crystal, symmetry, case, experimental value, method, remark, result
copper gallium oxide, R3m, -, -, r²SCAN, doubtful: it includes the strain energy of another functional's geometry, ΔHf -1.2 eV per atom
omega-phase zirconium, -, -, Zr (Im-3m): volume 23.72 Å³/atom (diffraction), rev-vdW-DF2, -, mean atomic volume 23 Å^3/atom
ordered Mg0.5Zn0.5Te, P3m1, -, -, GGA-PBE, -, lowest zone-center optical phonon frequency (negative if imaginary) 29.61 cm-1; mean clamped-ion dielectric constant 7.043; directionally averaged long-wavelength refractive index 2.654
YZr2Ni3Al3, Imm2, -, -, PET-OMat-S (machine-learned potential), -, bulk elastic modulus 116 GPa
Sb4GaVO10, Cm, -, -, GGA-PBE, -, mean atomic volume 15 Å^3/atom
K2HgO2, I4/mmm, +1% uniaxial strain along [110], -, PBE+SOC, -, strain energy 0.382 meV/atom; uniaxial stress σ (positive in tension) 0.536 GPa
HfZrTi2O8, Pm, -0.8% biaxial strain in the (001) plane, -, PBE+U, doubtful, direction-averaged hole mass mh (harmonic mean) 2.801 mₑ
PdNiGeSi, Pm, +0.8% uniaxial strain along [100], -, MACE-MPA-0 (machine-learned potential), -, strain energy 0.294 meV/atom; uniaxial stress σ (positive in tension) 0.832 GPa